Simulation summary

| formula | space group | case | method | remark | result | expt. |
|---|---|---|---|---|---|---|
| Hf2MnB2 | P4/mbm | rhenium on the manganese site, substitution level 1/6 | DFT-r2SCAN | - | density of states within about 0.4 eV of the Fermi level 0.353 states/eV per atom | - |
| Zr2TiGeO8 | P1 | neutral Ge-on-Zr antisite (site 1 of 2), 36-atom cell | HISS | - | calculated widest gap near the Fermi level 5.394 eV; calculated gap between filled and empty levels 5.394 eV | - |
| tetradymite-type Sb2SeTe2 | R-3m | - | M08-SO | - | calculated widest gap near the Fermi level 2.291 eV; calculated gap between filled and empty levels 2.291 eV | band gap = 0.34 eV (296 K, optical transmission) |
| Ba2CuAgF12 | C2/m | - | SevenNet-l3i5 (machine-learned potential) | doubtful | formation energy -2.17 eV per atom | - |
| NbMo3S2Se6 | P3m1 | - | revTPSS | - | density of states within about 0.4 eV of the Fermi level 0.234 states/eV per atom | - |
| Mg4PdBi | C2/c | (0 0 1) facet, 5.3 Å thin film | DFT-r2SCAN | - | work function 3.92 eV | - |
| SrNiCuZn | R3m | cadmium on the zinc site, substitution level 1/8 | vdW-DF2 | doubtful: it includes the strain energy of another functional's geometry | substitution energy 0.55 eV | - |
| YMn4Si2 | Cmmm | (1 0 0) facet, 9.6 Å thin film | DFT-PBEsol | - | work function 4.52 eV | - |
| Ag3SiTe4 | Pmn21 | - | DFT-r2SCAN | - | lattice constant a 8.599 Å; lattice constant b 7.669 Å; lattice constant c 7.384 Å | - |
| Pd2NiSb6 | P-31m | (11-20) facet, 13.2 Å thin film | DFT-r2SCAN | - | density of states within about 0.2 eV of the Fermi level 0.389 states/eV per atom | - |
| orthorhombic LaYO3 | Pnma | (001) surface, 11.7 Å film | DFT-HSE06 | - | surface energy 1.14 J/m² | - |
| Ca3Ag2 | P4/mbm | (1 0 0) facet, 16.0 Å thin film | DFT-r2SCAN | - | mean distance to the nearest neighbour 3.010 Å; distance between the film's outermost nuclei 14.64 Å; shortest distance between two atoms 2.777 Å | - |
| MoAl | - | (100) slab, slab thickness of about 8 Å | DFT (LDA) | - | density of states within about 0.2 eV of the Fermi level 0.892 states/eV per atom | - |
| LaAuSTe | R-3m | isolated sheet, 1-layer | rVV10 | - | formation energy -1.21 eV per atom | - |
| Hf3PtS8 | - | neutral hafnium vacancy (site 1 of 2) in a sheet, pure-element reservoirs, 36-atom supercell | vdW-DF2 | doubtful: it includes the strain energy of another functional's geometry | formation energy 7.45 eV | - |
| tetragonal antiperovskite Li2HOCl | - | - | r2SCAN+D3(BJ) | - | mean electron effective mass 0.51 electron masses | - |